First-principles data

When TaNbSb2 [Cm] is calculated with PET-OMat-S (machine-learned potential), the G_VRH is 61.33 GPa, the Young's modulus E in the Hill approximation is 159.1 GPa, the Poisson's ratio (Hill) is 0.297, the polycrystalline P-wave velocity is 4.617 km/s, the transverse wave speed c_T in a polycrystalline solid is 2.481 km/s and the θ_D from elastic constants is 296.3 K.
When Sc4In3N7 [R3m] is calculated with PET-OMAD-S (machine-learned potential), the G_VRH is 115.4 GPa, the Young's modulus E in the Hill approximation is 287.6 GPa, the E_rel (reference: R-3m ordering, 14% unlike pairs) is 8.283 meV/atom, the Poisson's ratio (Hill) is 0.246, the polycrystalline P-wave velocity is 7.381 km/s and the transverse wave speed c_T in a polycrystalline solid is 4.285 km/s.
We ran PBEsol on dimagnesium carbide (Mg2C) [Fm-3m] (under uniaxial strain of -2.4% in the [001] direction) and found that its m_e* is 0.26 mₑ.
We ran PBEsol on Na2CdSiO4 [C2221] and found that its ΔE_f is -2.07 eV atom⁻¹.
When KBiO2 [R-3m] is calculated with PBE, the V/N is 18.0 Å^3/atom. As measured, KBiO2 (C2/c) has a volume of 18.92 Å³/atom (diffraction).
When Mo2SeTe3 [P3m1] is calculated with r2SCAN, the theoretical band gap is 0.61 eV.
When Ti12In2TlSn [P-6m2] (+2.25% strain along the [0001] axis, no transverse cell relaxation) is calculated with r2SCAN+SOC (remark: doubtful: it includes the strain energy of another functional's geometry), the total energy per atom referenced to zero strain is -1.246 meV/atom.
We ran GFN1-xTB (tight binding) on SnSi5C2Ge4 [Cm] (remark: without LO-TO splitting) and found that its highest optical phonon frequency at Γ is 695 cm⁻¹.
We ran PET-MAD-S 1.6 (machine-learned potential) on Co2NF [P-4m2] and found that its G_VRH is 54.28 GPa, its Young's modulus E in the Hill approximation is 145.2 GPa, its elastic stiffness c11 is 211.3 GPa, its elastic stiffness c12 is 51.50 GPa, its elastic stiffness c13 is 173.0 GPa and its elastic stiffness c33 is 377.8 GPa.
We ran PBE+D3(BJ) on Ga4TeSe3 [P3m1] (under uniaxial strain of -0.75% in the [1-100] direction) and found that its V/N is 25.8 Å^3/atom.
We ran PBEsol on zinc-blende ZnSe [F-43m] (under biaxial strain of +1% in the (001) plane) (remark: without LO-TO splitting) and found that its highest optical phonon frequency at Γ is 207 cm⁻¹. Experiment gives unstrained ZnSe (zinc blende, F-43m) a highest zone-centre phonon of 205 cm⁻¹ (powder, 300 K, Raman scattering).
We ran SCAN on Al2NP [P3m1] (under biaxial strain of +2.4% in the (10-10) plane) and found that its V/N is 15.4 Å^3/atom.
When WMoS4 [P-6m2] (at 4 GPa) is calculated with GLLB-SC, the theoretical lowest direct band-gap energy E_dir is 1.854 eV. When Mo0.5W0.5S2 (alloy, 2H, P63/mmc) at ambient pressure is measured, the smallest direct gap is 1.94 eV (80 K, reflectance spectroscopy).
When Sn3Ge2 [P4/mbm] (under uniaxial strain of -0.5% in the [110] direction) is calculated with LDA, the electronic DOS in a window of about ±0.2 eV centered on the Fermi energy is 0.468 states/eV per atom, the total energy per atom referenced to zero strain is 0.176 meV/atom and the uniaxial normal stress (compression negative) is -0.261 GPa.
We ran rev-vdW-DF2 on CuBiSeCl2 [Cmcm] (under biaxial strain of +2.4% in the (001) plane) (remark: doubtful) and found that its average of the two in-plane principal stresses (tension taken as positive) is 1.127 GPa.
We ran PBE on a two-dimensional crystal of BiSb5Te9 (uniaxial ΔL/L_0 = +2% along the in-plane direction orthogonal to a shortest lattice vector) and found that its transverse in-plane strain ε_trans is -0.442 %.
When Sr2RuSnO6 [I4/m] is calculated with optB88-vdW, the electronic DOS in a window of about ±0.2 eV centered on the Fermi energy is 0.502 states/eV per atom, the spin polarization around the Fermi energy is -99.78 % and the maximum spin magnetic moment on a single atom is 1.379 μB.
We ran PBE+D3 on barium sulfide (BaS) [P63/mmc] and found that its wavenumber of the lowest-lying optical phonon at the Brillouin zone centre (negative if imaginary) is 49.77 cm⁻¹.
When Ti2SiGe [P2/m] is calculated with PBE (remark: without LO-TO splitting), the highest optical phonon frequency at Γ is 336 cm⁻¹.
We ran LAK on BaPbSn2O6 [Amm2] and found that its m_e* is 0.26 mₑ.
We ran HSEsol on a sheet of Mo2S3Se (remark: doubtful) and found that its ionisation energy is 6.44 eV.
We ran SevenNet-l3i5 (machine-learned potential) on SnTe2O6 [Pa-3] and found that its wavenumber of the lowest-lying optical phonon at the Brillouin zone centre (negative if imaginary) is -40.90 cm⁻¹.
When CoCuAl3 [P3m1] is calculated with PET-OMat-S (machine-learned potential), the wavenumber of the lowest-lying optical phonon at the Brillouin zone centre (negative if imaginary) is 168.1 cm⁻¹.
We ran SCAN on Fe4GeSi3 [R3] (under biaxial strain of -1% in the (0001) plane) and found that its theoretical band gap is 0.34 eV.
We ran PBE on TaNbN2 [P2/m] (under 12 GPa pressure) and found that its electronic DOS in a window of about ±0.4 eV centered on the Fermi energy is 0.404 states/eV per atom.
We ran PET-OMat-S (machine-learned potential) on Pb3Hf3Al2C2 [P-4m2] and found that its ΔE_f is 0.31 eV atom⁻¹.
When Ga2AlBN4 [P3m1] is calculated with r2SCAN (remark: doubtful: it includes the strain energy of another functional's geometry), the ΔE_f is -0.79 eV atom⁻¹.
When Cr5P4I4 [P3m1] (under biaxial strain of +3% in the (0001) plane) is calculated with revPBE, the electronic DOS in a window of about ±0.4 eV centered on the Fermi energy is 0.298 states/eV per atom, the spin polarization around the Fermi energy is 47.08 % and the maximum spin magnetic moment on a single atom is 2.889 μB.
When AgSbHf2O6 [R3] is calculated with CHGNet 0.3.0 (machine-learned potential), the elastic stiffness c44 is 25.38 GPa, the Poisson's ratio (Hill) is 0.351, the polycrystalline P-wave velocity is 4.145 km/s, the transverse wave speed c_T in a polycrystalline solid is 1.985 km/s and the θ_D from elastic constants is 268.1 K.
When L12 FePt3 [Pm-3m] is calculated with r2SCAN (remark: not the ground state), the V/N is 14.7 Å^3/atom. As measured, it has a volume of 14.42 Å³/atom (diffraction).
We ran Stillinger-Weber (force field) on HgCdTe2 [R3m] and found that its energy relative to the ordered P-4m2 structure is 0.011 meV/atom.
When antifluorite magnesium stannide [Fm-3m] is calculated with MS2, the bulk modulus K is 45 GPa. As measured, Mg2Sn (Fm-3m) has a bulk modulus of 41.3 GPa (Voigt average from measured stiffnesses).